Computed values

Calculations on K2Ca6Si4O15 (space group P2/c) with DFT (r2SCAN) yield an incompressibility of 99 GPa.
With RPBE, we obtain for Fe₉Ir₃B₄ (11-1) (space group Pm) an OH adsorption energy using the revised PBE functional of Hammer, Hansen and Nørskov of -1.03 eV, an OOH adsorption energy using the revised PBE functional of Hammer, Hansen and Nørskov of 2.41 eV and a RPBE adsorption energy difference (OH minus OOH) of -3.438 eV.
With DFT (r2SCAN), we obtain for In2SnO5 (space group Pnnm) a ρ of 5.43 g/cc, a formation energy with respect to competing phases of 162 meV/atom and a cohesive energy per atom of 4.48 eV per atom.
With r2SCANh, we obtain for CaZn₇(O₂)₈ (space group R-3) a ρ of 5.24 g/cc and a formation energy with respect to competing phases of 219 meV/atom.
Calculations on ScMg5 (space group Cmmm) with DFT (r2SCAN) yield an average volume per atom of 22.8 Å3/atom.
With DFT (r2SCAN), we obtain for DyMnOs (013) (space group Imma) a work function φ of 3.70 eV.
With r2SCAN+rVV10, we obtain for Co (space group Fm-3m) an average volume per atom of 10.7 Å3/atom. Measurements on it find a volume of 11.13 Å³/atom (291 K, diffraction).
With r2SCAN+rVV10, we obtain for CsAuSnSe₃ (space group C2/m) a heat of formation of -0.69 eV per atom.
With hybrid DFT (HSE06), we obtain for Ba₄TiIrO₈ (space group Cmmm) a computed direct band gap of 1.40 eV.
With G0W0 with spin-orbit coupling, we obtain for HgZn2Se3 (space group Cc) a computed electronic band gap of 1.45 eV.
With DFT (r2SCAN), we obtain for CuAsTe (010) (space group Pnma) a work function φ of 5.02 eV.
With DFT (r2SCAN), we obtain for Sr₃Ga₃N₅ (space group P-1) a ρ of 5.34 g/cc, a formation energy with respect to competing phases of -2 meV/atom and a cohesive energy per atom of 4.21 eV per atom. When it is measured, the density is 5.322 g/cm³ (triclinic, calculated from X-ray cell).
With r2SCAN+rVV10, we obtain for LiF (100) (space group Fm-3m) a surface energy σ of 0.54 J m⁻². In experiments on it, the surface energy is 0.34 J/m² ((100) face, 298 K).
Calculations on CdBe₂S₃ (space group Fdd2) with r2SCAN+rVV10 yield an energy of the next band above the CBM at the same k-point, relative to the CBM of 0.26 eV, a minimum VB1–VB2 splitting over states near the VBM of 0.00 eV, a mh* along the lightest direction of 0.49 m_e, a maximum eigenvalue of the hole effective-mass tensor of 4.97 m_e, a depth of the highest opposite-spin valence state below the valence band maximum of 0.00 eV and an energy separation to the next band at the valence band maximum of 0.05 eV.
Calculations on an interstitial C atom in FeAl₆ (space group Cmcm) with DFT (r2SCAN) yield a binding energy of a single interstitial C atom of -1.52 eV, an effective volume of one added carbon atom of 7.6 Å3 and a net spin moment change of the simulation cell after inserting one carbon atom of 0.00 Bohr magnetons.
With r2SCAN+rVV10, we obtain for Y₂N (10-14) (space group R-3m) a work function φ of 2.89 eV.
Calculations on Co₄Pt₅ (211) (space group I4/mmm) with DFT (r2SCAN) yield a work function φ of 4.87 eV.
Calculations on LiAlZrO₄ (space group Imma) with DFT (r2SCAN) yield a computed electronic band gap of 4.37 eV.
With HSEsol, we obtain for PbMg₂₄Zn₇Te₃₂ (space group P-43m) a heat of formation of -0.88 eV per atom.
Calculations on CaPtO₃ (130) (space group Cmcm) with r2SCAN+rVV10 yield an E_vac − E_CBM (semilocal DFT) of 2.69 eV and an ionization energy (IE) calculated with a semilocal XC functional of 4.37 eV.
Calculations on PdAuPb (space group Cmcm) with DFT (r2SCAN) yield a magnetic moment per atom of 0.00 μB per atom.
With r2SCAN+rVV10, we obtain for NH4SnBr3 (space group Pna21) (no spin) a heat of formation of -0.68 eV per atom.
With DFT (r2SCAN), we obtain for ScTi₂N₂ (space group R-3m) a heat of formation of -1.70 eV per atom.
With hybrid DFT (HSE06), we obtain for 1T-SnSe₂ (space group P-3m1) a computed direct band gap of 1.52 eV. Measurements on it find a smallest direct gap of 1.62 eV (CdI2 type (C6), direct transition, optical absorption).